| Crystal | Space group | System | Functional | Remark | Atomic volume [Å^3/atom] | lab value |
|---|---|---|---|---|---|---|
| Sr2Ca2Bi2Se | I4/mmm | at 2 GPa | DFT (r2SCAN) | - | 34.2 | - |
| Se6 Te1 Zn7 | No. 160 | - | DFT (r2SCAN) | - | 23.5 | - |
| Fe1 Ir4 La2 Si3 | No. 115 | - | DFT (r2SCAN) | not the ground state | 17.6 | - |
| Mg1 Nb2 S4 | No. 58 | - | hybrid DFT (HSE06) | - | 17.8 | - |
| Ni2In-type Mn2Sn | - | ferromagnetic (11-20) sheets with alternating magnetization | DFT (r2SCAN) | - | 17.7 | Mn2Sn (P63/mmc): volume = 15.48 Å³/atom (diffraction) |
| B2 Fe1 Ir1 La1 | No. 119 | - | DFT (r2SCAN) | - | 14.8 | - |
| S3 W1 | No. 60 | under 1 GPa | r2SCAN+D3(BJ) | - | 23.1 | - |
| RhLiZnGa | Pm | +2.25% uniaxial strain along [001] | DFT-PBEsol | - | 13.8 | - |
| Ca2 Hf1 O6 Ti1 | No. 87 | under 3 GPa | DFT-PBEsol | - | 11.7 | - |
| CaAu5 | P6/mmm | - | PET-OMat-S (machine-learned potential) | - | 21.2 | - |
| Al2 N3 P2 Sb3 | No. 8 | - | DFT (r2SCAN) | - | 19.8 | - |
| B1 C4 Cu1 N4 | No. 215 | - | hybrid DFT (HSE06) | - | 16.1 | - |
| Si6 V2 W1 | No. 21 | ε_[001] = +1%, uniaxial | DFT-PBEsol | - | 12.8 | - |
| Li3RhH6 | C2/m | - | DFT-PBEsol | - | 7.7 | - |
| In1 Li1 Pd2 | No. 225 | - | hybrid DFT (HSE06) | - | 15.7 | - |
| GeF4 | C2/c | - | vdW-DF-cx | - | 14.0 | GeF4 (I-43m): volume = 16.50 Å³/atom (diffraction) |
| PICl6 | P-421m | - | rev-vdW-DF2 | - | 30.7 | - |
| CoCu2 | P-3m1 | - | DFT-PBEsol | - | 11.0 | - |
| Ga1 Lu1 Sn2 | No. 129 | - | HISS | - | 22.8 | - |
| Cs2NaYbF6 | Fm-3m | - | DFT-PBEsol | - | 17.8 | - |
| Cu1 Mn1 Ti1 | No. 129 | - | DFT (r2SCAN) | - | 13.0 | - |
| Al3 Ga2 Li3 Pd1 | No. 189 | - | DFT (r2SCAN) | - | 15.3 | - |
| C2 Pb2 Ti1 Zr3 | No. 156 | - | HISS+SOC | - | 17.4 | - |
| Al3SbAs2 | P-3m1 | P-3m1 order with 17% unlike pairs | SevenNet-0 (machine-learned potential) | - | 20.3 | - |